{"compound": "K2PbTiTe4", "space_group": "No. 10", "method": "SevenNet-0 (machine-learned potential)", "volume per atom [Å3/atom]": 35.1}
{"compound": "α-boron", "space_group": "No. 166", "system": "at a pressure of 5 GPa", "observed": "B (R-3m) at ambient pressure: volume = 7.32 Å³/atom (diffraction)", "method": "DFT-r2SCAN", "volume per atom [Å3/atom]": 7.1}
{"compound": "V3Mo3Al2C4", "space_group": "P-3m1", "method": "DFT-r2SCAN", "volume per atom [Å3/atom]": 11.7}
{"compound": "Na2ThBr2I4", "space_group": "No. 12", "method": "DFT-r2SCAN", "volume per atom [Å3/atom]": 44.5}
{"compound": "Pd9Mg2Zn", "space_group": "P-3m1", "method": "PET-MAD-S 1.6 (machine-learned potential)", "volume per atom [Å3/atom]": 14.9}
{"compound": "pyrite-type SiN2", "system": "uniaxially strained by -1% along [111]", "method": "SevenNet-l3i5 (machine-learned potential)", "volume per atom [Å3/atom]": 7.5}
{"compound": "Hg4S2SeTe", "space_group": "No. 38", "method": "r2SCAN+SOC", "volume per atom [Å3/atom]": 28.9}
{"compound": "NaLi2AcP2", "space_group": "No. 164", "method": "HSEsol", "volume per atom [Å3/atom]": 19.7}